At the PBEsol level, AlAsInP (P3m1) shows a cell volume per atom of 24 Å³/atom.
According to vdW-DF, Cu₂RhTa (I4/mmm) has a cell volume per atom of 15 Å³/atom.
At the HSE06 level, B1 hafnium carbide shows a cell volume per atom of 12 Å³/atom.
At the MACE-MPA-0 (machine-learned potential) level, Ni₂PtY₃ (P4/mmm) shows a cell volume per atom of 20 Å³/atom.
Measurements on IrSi (Pnma) find a volume of 13.99 Å³/atom (diffraction). At the HSE06 level, iridium monosilicide (IrSi) (P4/nmm) shows a cell volume per atom of 14 Å³/atom.
According to HSE06, Ru2Rh (C2/c) has a cell volume per atom of 13 Å³/atom.
According to r²SCAN, AlC₂O₆Rb (R3̄) has a cell volume per atom of 12 Å³/atom.
Experimentally, AuCu (P4/mmm) has a volume of 14.39 Å³/atom (diffraction). According to SCAN+rVV10, AuCu (R-3m) has a cell volume per atom of 14 Å³/atom.
According to r²SCAN, BaLi₄N₂ (I4₁/amd) has a cell volume per atom of 15 Å³/atom.
According to PBEsol, BeHg3Te4 (I-42m) has a cell volume per atom of 31 Å³/atom.
At the r²SCAN level, BeZnGeSiAs4 (I-4) shows a cell volume per atom of 21 Å³/atom.
According to LDA, Cu₃Mg₄Zn (P4/mmm) has a cell volume per atom of 15 Å³/atom.
According to r²SCAN, ordered In₀.₅Ga₀.₅Sb (Cm) has a cell volume per atom of 32 Å³/atom.
At the LDA level, SiTiV (P4/nmm) shows a cell volume per atom of 14 Å³/atom.
At the PET-OMat-S+D3(BJ) (machine-learned potential) level, Cu₂I₄Zn (P4̄2m) shows a cell volume per atom of 30 Å³/atom.
According to PET-OMat-S (machine-learned potential), MoCu3Zn2 (P4/mmm) has a cell volume per atom of 13 Å³/atom.